Calculated properties

PET-OMAD-S (machine-learned potential) gives Pd4B (space group R-3m) an E_form of -0.2 eV atom⁻¹. SevenNet-0 (machine-learned potential) gives ScGaO3 (space group Cmcm) an E_form of -2.6 eV atom⁻¹. HSE06 gives PdFe5Co2 (space group Imm2) (remark: doubtful: it includes the strain energy of another functional's geometry) an E_form of 0.1 eV atom⁻¹. r2SCAN+rVV10 gives In2B2N3As (space group P3m1) an E_form of -0.1 eV atom⁻¹. OFR2 predicts that Pt3Fe8Mn (space group P2/m) (remark: not the ground state; doubtful: it includes the strain energy of another functional's geometry) has an E_form of 0.0 eV atom⁻¹. r²SCAN gives Pb2GeZnTe4 (space group Cmmm) an E_form of -0.2 eV atom⁻¹. r²SCAN gives MnAu9Ni2 (space group P4/mmm) (remark: doubtful: it includes the strain energy of another functional's geometry) an E_form of 0.0 eV atom⁻¹. r²SCAN predicts that ScHf3As2 (space group P-4m2) has an E_form of -0.8 eV atom⁻¹. PET-OMAD-S (machine-learned potential) predicts that AgMgCl3 (space group R-3) has an E_form of -1.3 eV atom⁻¹. rMS-RPBEl gives LiS8 (space group Cm) (remark: doubtful: it includes the strain energy of another functional's geometry) an E_form of 0.1 eV atom⁻¹. MACE-MPA-0+D3(BJ) (machine-learned potential) predicts that InSeCl (space group Pmmn) has an E_form of -0.9 eV atom⁻¹. r²SCAN gives CoNi2Si (space group F-43m) an E_form of -0.2 eV atom⁻¹. r²SCAN predicts that WP (space group I41md) has an E_form of -0.4 eV atom⁻¹. PET-OMat-S (machine-learned potential) gives Ni3Al3Co2 (space group Pm) an E_form of -0.4 eV atom⁻¹. r2SCAN+rVV10 gives C16H11BrO (space group P1) (remark: doubtful: it includes the strain energy of another functional's geometry) an E_form of -0.1 eV atom⁻¹. BEEF-vdW predicts that TaMo3C2N2 (space group R-3m) (remark: doubtful: it includes the strain energy of another functional's geometry) has an E_form of -0.1 eV atom⁻¹. PBEsol gives Cu2BaAs2 (space group P4/nmm) an E_form of -0.6 eV atom⁻¹. OFR2 predicts that Ta3HfO6 (space group R-3) (remark: doubtful: it includes the strain energy of another functional's geometry) has an E_form of -2.8 eV atom⁻¹. MACE-MPA-0 (machine-learned potential) predicts that ZnIr2Ti2 (space group P4/mbm) has an E_form of -0.6 eV atom⁻¹. rSCAN gives B4N3P (space group Amm2) (remark: doubtful: it includes the strain energy of another functional's geometry) an E_form of -0.6 eV atom⁻¹. HSE06 gives Zn2BaSi (space group P63/mmc) (remark: doubtful: it includes the strain energy of another functional's geometry) an E_form of -0.1 eV atom⁻¹. PBEsol predicts that Sn2CoLi4S7 (space group C2) has an E_form of -0.8 eV atom⁻¹. r²SCAN predicts that NpCs2Cl6 (space group Fm-3m) has an E_form of -2.3 eV atom⁻¹. In the lab, NpCs2Cl6 (P-3m1) shows a formation enthalpy of -1976 kJ/mol, or -2.276 eV/atom (298.15 K, selected value of the NEA critical review). PBEsol gives ScNi3Si2 (space group P6/mmm) an E_form of -0.8 eV atom⁻¹.